DFT results

Q: What does B3LYP give for Ba₅In₄S₇Te₄ (Imm2, #44)?
A: The lattice constant a is 4.461 Å, the lattice constant b is 40.475 Å and the lattice constant c is 7.593 Å.
As measured, Ba5In4S7Te4 (Imm2) has a = 4.376, b = 39.11, c = 7.345 Å (293 K, diffraction, on the paper's own axes).

Q: What does B3LYP give for Re₂P (rhenium phosphide) (Pnma, #62)?
A: The energy of formation is -0.22 eV/atom.

Q: What does r²SCANh give for GdFeO3 (Pnma) (remark: in its own antiferromagnetic order)?
A: The net moment is 0.00 μB/atom.
As measured, it has a saturation moment per atom of 0.0098 μB (orthoferrite, in a saturating field, weak ferromagnetic moment of canted antiferromagnet).

Task: estimate the DFT (LDA) result for orthorhombic CuGeO₃ (Pmma, #51).
Answer: theoretical band gap 0.49 eV
When it is measured, the band gap is 3.5 eV (orthorhombic chain germanate, optical absorption).

Q: What does LAK give for CsCl-type AlNi?
A: The volume is 12.1 Å³/atom.
Experimentally, it has a volume of 11.96 Å³/atom (diffraction).

Q: What does OFR2 give for 2H-S₂Sn (P-3m1, #164)?
A: The theoretical band gap is 1.59 eV.
As measured, S2Sn (P-3m1) has a band gap of 2.3 eV (hexagonal).

Q: What does RPA give for eta-AuSn4 (Ccce) (on the r2SCAN structure)?
A: The cohesive energy is 3.35 eV per atom.

Q: What does B3LYP give for SrZrO₃ (strontium zirconium oxide) (Pnma, #62)?
A: The theoretical least direct gap is 5.64 eV.

Q: What does BLYP give for Ba₂In₂Se₅ (barium indium selenide) (Pbca, #61)?
A: The energy of formation is -1.32 eV/atom.

Q: What does DFT (LDA) give for α-O₃Ti₂?
A: The lattice constant a is 4.994 Å and the lattice constant c is 13.755 Å.
Experimentally, it has a = 5.148, c = 13.63 Å (corundum type).

Task: estimate the SCAN result for empressite (AgTe) (remark: it relaxed far from the starting structure).
Answer: lattice constant a 19.855 Å, lattice constant b 8.888 Å and lattice constant c 4.721 Å
When it is measured, a = 20.1, b = 8.882, c = 4.614 Å (diffraction, on the paper's own axes).

Q: What does DFT (r2SCAN) give for trigonal Se (P3₂21, #154) (r2SCAN+rVV10 optimized structure) (remark: of the electrons alone, at long wavelengths)?
A: The refractive index is 3.28 and the birefringence is 0.777.
Measurements on it find a refractive index of 2.5 (hexagonal, in the basal plane, absorption-edge study) and a size of the birefringence of 1.04 (trigonal).

Q: What does RPBE give for orthorhombic FeLuO₃?
A: The theoretical least direct gap is 0.76 eV.
As measured, FeLuO3 (Pnma) has an optical gap of 2.06 eV (taking the gap as direct, at an unstated temperature, from a Tauc plot of absorbance, on a powder).

Q: What does vdW-DF-cx give for cadmium ferrite (CdFe₂O₄)?
A: The volume is 11.7 Å³/atom.

Q: What does LAK give for beta-Si₂Th?
A: The energy of formation is -0.57 eV/atom.
In the lab, Si2Th (P6/mmm) shows a formation enthalpy of -174.1 kJ/mol, or -0.6015 eV/atom (hexagonal, 298 K).

Q: What does vdW-DF-cx give for BaV₂O₆·H₂O (P2₁2₁2₁, #19)?
A: The energy of formation is -2.29 eV/atom.

Q: What does r²SCANh give for CoP₂ (cobalt phosphide) (P2₁/c, #14)?
A: The volume is 12.8 Å³/atom.

Q: What does HSEsol give for BiPS₄ (Ibca, #73)?
A: The lattice constant a is 10.978 Å, the lattice constant b is 10.583 Å and the lattice constant c is 19.458 Å.
Experimentally, BiPS4 (Ibca) has a = 10.601, b = 11.112, c = 19.661 Å (diffraction, on the paper's own axes).

Q: What does DFT-PBEsol give for Al₂Co₃O₁₂Si₃ garnet?
A: The isotropic shear modulus is 85.9 GPa, the isotropic Young's modulus is 222 GPa, the isotropic Poisson's ratio is 0.294, the elastic constant C11 is 298 GPa, the elastic constant C12 is 120 GPa and the elastic constant C13 is 120 GPa.

Q: What does r²SCAN+rVV10 give for BaDy₂CuO₅ (barium dysprosium copper oxide) (Pnma, #62) (remark: in its own antiferromagnetic order; 4f moments left out)?
A: The net moment is 0.00 μB/atom.

Task: estimate the DFT-PBE result for LiFePO4 (Pnma).
Answer: electronic permittivity 3.80

Task: estimate the vdW-DF-cx result for Rb₂ZrF₆ (rubidium zirconium fluoride) (P-3m1, #164) (remark: without LO-TO splitting).
Answer: top optical phonon 564 cm-1

Q: What does HISS give for ordered GaSn₀.₅Ge₀.₅S₃ (Fdd2, #43) (r2SCAN+rVV10 optimized structure)?
A: The theoretical band gap is 2.60 eV.

Q: What does revPBE+D3 give for delafossite CrCuO₂ (remark: the highest of several in any direction)?
A: The LO phonon at Γ is 723 cm⁻¹.

Task: estimate the PET-OMat, Reuss's bound at 300 K, on a structure that the potential relaxed and DFT didn't result for zinc-blende BP (F-43m).
Answer: bulk modulus 147 GPa
Experimentally, BP (F-43m) has a bulk modulus of 173 GPa.

Task: estimate the DFT (LDA) result for cubic perovskite Cl₃CsPb.
Answer: elastic constant C33 70.8 GPa, elastic constant C44 4.2 GPa and elastic constant C66 4.2 GPa
Measurements on it find a C44 of 5.04 GPa (by ultrasound).

Task: estimate the PBE0 result for spinel N₄Sn₃.
Answer: elastic constant C33 299 GPa, elastic constant C44 147 GPa and elastic constant C66 147 GPa

Task: estimate the HSEsol result for La2S3 (Pnma).
Answer: energy of formation -2.47 eV/atom
When it is measured, the formation enthalpy is -1287 kJ/mol, or -2.668 eV/atom (orthorhombic).

Task: estimate the AM05 result for GdPdBi intermetallic (F-43m, #216).
Answer: volume 24.7 Å³/atom

Q: What does DFT (LDA) give for LiCaAlF₆ (lithium calcium aluminum fluoride) (P-31c, #163)?
A: The isotropic shear modulus is 40.3 GPa, the isotropic Young's modulus is 104 GPa, the isotropic Poisson's ratio is 0.289, the elastic constant C11 is 133 GPa, the elastic constant C12 is 53.0 GPa and the elastic constant C13 is 62.2 GPa.
Measurements on LiCaAlF6 (P-31c) find a Young's modulus of 96 GPa.

Task: estimate the PBE0 result for diamond (C) (at the r2SCAN geometry).
Answer: theoretical least direct gap 7.72 eV
Experiment gives it a smallest direct gap of 7.06 eV (extrapolated to 0 K, by spectroscopic ellipsometry, on type IIa diamond, or 7.14 eV by another analysis of the spectra).

Q: What does HSEsol give for Bi₁₂TiO₂₀ (bismuth titanium oxide) (I23, #197)?
A: The volume is 15.6 Å³/atom.
Experimentally, Bi12TiO20 (I23) has a volume of 16.09 Å³/atom (293 K, diffraction).